Computed values

SevenNet-l3i5 (machine-learned potential) gives strontium iridium iron boride (SrIrFeB$_{2}$) [I$\bar{4}$m2, #119] a volume of 15.6 Å³ per atom.
rigid-ion Morse (force field) gives BaSr$_{5}$Si$_{2}$O$_{10}$ [Fmm2, #42] (-3.6% biaxial strain parallel to (001), zero out-of-plane strain) an energy relative to the unstrained cell of 20.91 meV/atom and a mean in-plane stress, positive in tension of -6.323 GPa.
DFT (LDA) predicts that yttrium silver selenide (YAgSe$_{2}$) [P$\bar{3}$m1, #164] has a hole mass (harmonic mean over directions) of 0.262 m_e.
DFT-HSE06 predicts that Mg6InSn [P4/mmm] has a computed band gap of 0.00 eV.
DFT-r2SCAN predicts that tantalum vanadium molybdenum phosphide (TaV$_{2}$MoP$_{4}$) [Pmm2, #25] has a formation energy of -0.86 eV per atom.
DFT-PBEsol predicts that scheelite calcium tungsten oxide has a formation energy of -2.70 eV per atom. When it is measured, the formation enthalpy is -1645 kJ/mol (298 K, Barin's thermochemical tables).
DD-r2SCANH gives In$_{3}$Al$_{2}$PAs$_{4}$ [R3m, #160] a computed smallest direct gap of 1.395 eV.
TM gives C54 TiSi2 [Fddd] (-1.2% uniaxial strain along [100]) a volume of 13.6 Å³ per atom. Measurements on unstrained TiSi2 (Fddd) find a volume of 14.14 Å³/atom (diffraction).
HSE06+D3(BJ) predicts that tantalum niobium tin sulfide (Ta$_{2}$NbSnS$_{8}$) [Pmm2, #25] (using the Ta$_{2}$NbVS$_{8}$ cell parameters) has a density of states within about 0.4 eV of the Fermi level of 0.375 states/eV per atom.
DFT-r2SCAN gives Ca3Zn2Ga [P4/mmm] (-0.5% biaxial strain in the (100) plane) a lattice constant c of 11.04 Å, a density of 3.667 g/cm³, a mean distance to the nearest neighbour of 3.149 Å, a shortest distance from Ga to its first shell of neighbours of 3.158 Å, a longest distance from Ga to its first shell of neighbours of 3.158 Å and a strain normal to the (100) plane of 0.441 %.
DFT-HSE06 predicts that Mg2ZrO4 [Pbam] has a computed band gap of 5.54 eV.
DFT-PBEsol predicts that Mg2CdZnSe4 [R3m] has an elastic Debye temperature of 222.4 K.
DFT-HSE06 gives silver zinc indium sulfide (AgZn$_{3}$InS$_{5}$) [P1, #1] (pressure: 1 GPa) a computed smallest direct gap of 2.494 eV.
DFT-r2SCAN gives NaMgBN$_{2}$ [I$\bar{4}$m2, #119] (uniaxially strained by -1.5% along [001]) a lattice constant a of 4.103 Å, a lattice constant c of 8.718 Å, a density of 1.949 g/cm³, a mean distance to the nearest neighbour of 1.690 Å, a shortest distance from B to its first shell of neighbours of 1.339 Å and a longest distance from B to its first shell of neighbours of 1.339 Å.
DFT-HSE06 gives beryllium cadmium sulfide (BeCd$_{3}$S$_{4}$) [P$\bar{4}$3m, #215] ((001) plane strained biaxially by +0.5%) a computed band gap of 2.76 eV.
DFT (LDA) gives the Mn-Rh-Al compound MnRh$_{2}$Al [Fm$\bar{3}$m, #225] a lowest optical phonon at the zone centre (negative if imaginary) of 204.1 cm⁻¹.
DFT (LDA) gives the Sr-Au-Ga compound SrAuGa$_{3}$ [I4mm, #107] a volume of 20.0 Å³ per atom.
r2SCAN+D3(BJ) predicts that indium aluminum gallium nitride (InAl$_{4}$GaN$_{6}$) [Cm, #8] has a hole mass (harmonic mean over directions) of 0.693 m_e, a highest zone-centre vibration of the computed cell of 776.8 cm⁻¹ and an energy of mixing from InGa5N6 and InAl5N6 in the P31m structure of -4.761 meV/atom.
DFT-r2SCAN gives the Nb-Mo-Pt compound Nb$_{4}$Mo$_{3}$Pt [Pmmm, #47] ((001) plane strained biaxially by +3%) (remark: without LO-TO splitting) a highest zone-center phonon frequency of 247 cm⁻¹.
AM05+SOC gives molybdenum borocarbide [Amm2, #38] a density of states within about 0.2 eV of the Fermi level of 0.492 states/eV per atom.
DFT-PBEsol gives InAl$_{3}$P$_{3}$Sb [P3m1, #156] a formation energy of -0.31 eV per atom.
SCAN+rVV10 gives Ga$_{2}$AlBSb$_{4}$ [P$\bar{4}$2m, #111] (remark: doubtful: it includes the strain energy of another functional's geometry) a formation energy of 0.08 eV per atom.
optPBE-vdW gives the Zr-V-Rh compound Zr$_{2}$VRh [P4/mmm, #123] a volume of 18.0 Å³ per atom.
r2SCAN-L gives HfNi2Si2 [I4/mmm] (at 20 GPa) a computed band gap of 0.00 eV.
r2SCAN+rVV10 predicts that cesium rubidium silver antimonide (CsRbAgSb) [P2$_{1}$/m, #11] has a formation energy of -0.49 eV per atom.
PBEsol+D3(BJ) predicts that MgBe2P2 [P-3m1] (on the lattice of MgBe2As2) has a computed smallest direct gap of 2.611 eV.
r2SCANh gives Ca$_{3}$S$_{2}$Se [P$\bar{3}$m1, #164] (-3.6% biaxial strain parallel to (10$\bar{1}$0), zero out-of-plane strain) a computed band gap of 2.94 eV.
DFT-PBEsol predicts that delafossite PdCoO$_{2}$ (pressure: 10 GPa) has a volume of 9.7 Å³ per atom.
DFT-HSE06 predicts that TlTeS [Cmcm, #63] (pressure: 4.5 GPa) (remark: doubtful: it relaxed to a cell whose proportions differ from the given one's by over 8%; without LO-TO splitting) has a highest zone-center phonon frequency of 260 cm⁻¹.
DFT-HSE06 predicts that chalcopyrite ZnSiAs2 [I-42d] (at 1.5 GPa) has a volume of 21.2 Å³ per atom.
DFT-HSE06 predicts that the Pt-Ni-Al compound Pt$_{2}$NiAl$_{3}$ [R3m, #160] ((11$\bar{2}$0) plane strained biaxially by -0.5%) has a volume of 16.4 Å³ per atom.
PET-OMat-S (machine-learned potential) gives molybdenum aluminum boride (MoAlB$_{4}$) [P6/mmm, #191] an elastic constant C44 of 68.03 GPa, a Poisson's ratio (Hill average) of 0.258, a longitudinal speed of sound in a polycrystal of 8.987 km/s, a transverse speed of sound in a polycrystal of 5.136 km/s and an elastic Debye temperature of 828.6 K.